First-principles data

Sr2BiNbO6 [Pmm2] by TPSS -> average volume per atom 17.3 A^3/atom
WReS2Te2 [P-6m2] by PBE+D3(BJ) -> mass density 9.163 g cm⁻³, average nearest-neighbor distance 2.558 angstrom, a-axis length 3.378 angstrom, length of lattice vector c 12.64 angstrom, ⟨dNN⟩ (W site, 6-fold coordination) 2.708 angstrom
InAgO [P4/mmm] by MACE-MPA-0 (machine-learned potential) (remark: without LO-TO splitting) -> ω_max(Γ) 248 cm⁻¹
Sc2V2PtCu [P4/mmm] by PET-OMat-S (machine-learned potential) -> wavenumber of the lowest-lying optical phonon at the Brillouin zone centre (negative if imaginary) 72.41 cm⁻¹
CsLuC2O6 [C2/c], uniaxially strained by +2% along [100], zero transverse strain by PET-OMat-S (machine-learned potential) -> E_strain 1.785 meV atom⁻¹, uniaxial normal stress (compression negative) 1.793 GPa
PZT 50/50 [Amm2] by DFT-PBE (remark: doubtful: the cell is unstable against strain in DFT) -> G_VRH 23.03 GPa, E_Hill 64.19 GPa, Poisson's ratio from the Hill-averaged bulk and shear moduli 0.394, polycrystalline longitudinal sound velocity 4.157 km s⁻¹, aggregate shear-wave velocity VS 1.741 km s⁻¹, θD from elastic constants 242.1 K; vs experimental value: PbZr0.5Ti0.5O3 (alloy): shear modulus 30 GPa (ceramic, sample possibly porous)
Al3GaSb2As2 [Cmm2], +2.4% biaxial strain in the (001) plane by DFT-PBE (remark: doubtful) -> electron effective mass 0.13 m_0
MgZnGe2O4 [Pm], Pm chemical order, 58% hetero-pairs by DFT (LDA) (remark: doubtful: it includes the strain energy of another functional's geometry) -> energy per atom referenced to the Pm-ordered phase with 50% unlike pairs -74.10 meV atom⁻¹
tetragonal PTO [P4mm] by optB88-vdW -> orientationally averaged effective hole mass (harmonic average) 0.475 m_0
Li6O2ClBr [P4/mmm], biaxially strained by +1% in the (001) plane by DFT-PBEsol -> electron effective mass 0.42 m_0
MgCuPCl [Pmm2], uniaxially strained by -1.5% along [100] by DFT-PBE -> electronic density of states near the Fermi level (within about 0.2 eV) 0.242 states/eV per atom, average Fermi velocity 4.778 10⁵ m/s, E_strain 0.933 meV atom⁻¹, uniaxial normal stress (compression negative) -0.771 GPa
Al2NAs [P3m1] by DFT-PBEsol -> electronic density of states near the Fermi level (within about 0.2 eV) 0.113 states/eV per atom
GeBi2Te4, atomically thin sheet, biaxial in-plane strain ε = +1.6% by DFT (LDA) (remark: doubtful) -> E_vac − E_CBM 5.30 eV
Co4BC [I422] by DFT (LDA) -> electronic density of states near the Fermi level (within about 0.2 eV) 1.187 states/eV per atom, spin polarization near EF -47.68 %, largest local magnetic moment (spin contribution) 0.787 Bohr magnetons
FeCoNi [I4mm] by EAM (force field) -> average volume per atom 11.2 A^3/atom
LaPtNiSi2 [I4mm] by revPBE -> heat of formation -0.82 eV/atom
FePt3 [P4/mmm], biaxially strained by +2.25% in the (001) plane by DFT-PBEsol -> average volume per atom 14.6 A^3/atom; vs experimental value: unstrained FePt3 (Pm-3m): volume 14.42 Å³/atom (diffraction)
Ge3C [P6_3mc] by GFN1-xTB (tight binding) -> bulk modulus 95 GPa
ordered Mg0.2Hg0.8O [R3m] by DFT-PBE -> heat of formation -0.61 eV/atom
gallium [Cmce], uniaxially strained by -0.8% along [010] by DFT-PBEsol -> average volume per atom 19.3 A^3/atom; vs experimental value: unstrained Ga (Cmce): volume 19.59 Å³/atom (diffraction)
LaBiAl2O6 [I-42m], biaxially strained by +1.2% in the (001) plane by MACE-MPA-0 (machine-learned potential) -> E_strain 2.679 meV atom⁻¹, mean in-plane stress (negative in compression) 3.136 GPa
Hf3Ti4N7 [R-3m] by DFT (LDA) -> electronic density of states near the Fermi level (within about 0.4 eV) 0.381 states/eV per atom
B2 lithium chloride by SCAN -> theoretical electronic band gap 5.27 eV; vs experimental value: LiCl (phase not stated): band gap 9.4 eV (minimum gap)
Hg3SSeTe [Imm2] by Stillinger-Weber (force field) -> wavenumber of the lowest-lying optical phonon at the Brillouin zone centre (negative if imaginary) 49.52 cm⁻¹